With PBEsol, we obtain for MnFe2 (Fmmm) a length of lattice vector a of 2.760 Å, a unit cell dimension b of 3.914 Å, a lattice constant c of 11.90 Å, a mass density of 8.610 g/cc, a mean distance to the closest neighbouring atom of 2.394 Å and a mean separation ⟨d⟩ between iron and its 8 closest neighbors of 2.407 Å.
Calculations on L10 NiFe (P4/mmm) with PBEsol yield a total magnetic moment per atom of 1.58 μB per atom. As measured, NiFe (alloy, Fm-3m) has a saturation moment per atom of 1.64 μB (magnetic induction).
Calculations on NbWIr6 (P-6m2) (1 + 1 superlattice) with MACE-MPA-0 (machine-learned potential) yield a ΔH_f of -0.44 eV per atom.
Calculations on Ta2MoFe (P4/mmm) with RPA@PBEsol (remark: doubtful: it includes the strain energy of another functional's geometry) yield a ΔH_f of -0.15 eV per atom.
Calculations on Mn2Co4AlGe (P4/mmm) (1 + 1 superlattice) with PET-OMat-S (machine-learned potential) yield a volume per atom of 11.6 A^3/atom.
Calculations on Zr4Co3Ga (P4/mmm) with MACE-MPA-0 (machine-learned potential) yield an incompressibility of 122 GPa.
With TASK, we obtain for TaNbFe (Fmmm) (remark: doubtful: the average over energy may be far from the value at the Fermi level itself, and can even change the other way) a mean density of states in a window of roughly ±0.4 eV centred on E_F of 1.033 states/eV per atom.
With rev-vdW-DF2, we obtain for Hf4S2Se5Te (P3m1) a mean density of states in a window of roughly ±0.4 eV centred on E_F of 0.190 states/eV per atom.
Calculations on MoWFe6 (C2/m) (2 + 2 superlattice) with TM yield a calculated E_g of 0.00 eV.
With HSE06, we obtain for SrAuSi (P-6m2) a calculated E_g of 0.00 eV.
With v2-sregTM, we obtain for vanadium diselenide (R3m) a total magnetic moment per atom of 0.30 μB per atom.
Calculations on SrCaGe2N2 (P4mm) (1 + 1 superlattice) with MACE-MPA-0 (machine-learned potential) yield a Debye temperature from elastic constants of 333.9 K.
With PBEsol, we obtain for Zn2Cd2SSeTe2 (C2) (1 + 1 superlattice) a harmonic average of the effective mass of holes over crystal directions of 0.208 m0.
With r²SCAN, we obtain for MgHgS2 (I-42d) a volume per atom of 24.2 A^3/atom.
With MACE-MPA-0 (machine-learned potential), we obtain for La2Ir2AlGa2 (Cm) a volume per atom of 20.8 A^3/atom.
Calculations on GdErB3C2 (Amm2) (1 + 1 superlattice) with HSE06 yield a total magnetic moment per atom of 1.47 μB per atom.
Calculations on TaVPd (P4mm) (1 + 1 superlattice) with PET-OMat-S (machine-learned potential) yield a ΔH_f of -0.20 eV per atom.
With r²SCAN, we obtain for Sc6AsPS4 (Pmmn) (2 + 2 superlattice) a mean density of states in a window of roughly ±0.4 eV centred on E_F of 0.432 states/eV per atom.
Calculations on Pt2InGaSi2 (P2_1/m) (2 + 2 superlattice) with PBEsol yield a ΔH_f of -0.54 eV per atom.
With TM, we obtain for a sheet of chromium sulfide chloride (two layers, turned 180°, Cl over Cl) (remark: doubtful) a conduction band minimum below the vacuum level of 5.47 eV.
Calculations on Hf4MnFeIr2 (P4/mmm) (1 + 1 superlattice) with SCAN+rVV10 yield a total magnetic moment per atom of 0.12 μB per atom.
Calculations on NbSeS (R-3m) (2 + 2 superlattice) with r2SCAN+D3(BJ) yield a mean density of states in a window of roughly ±0.4 eV centred on E_F of 0.529 states/eV per atom.
With SCAN+rVV10, we obtain for ZnCd5SeSTe4 (P3m1) (1 + 1 superlattice) an electron band mass of 0.09 m0.
With B3LYP, we obtain for RbKH2S2O6 (P-1) (2 + 2 superlattice) (remark: doubtful: differences from other cells or methods may come from unequal k-meshes, smearings or other settings) a calculated E_g of 6.83 eV.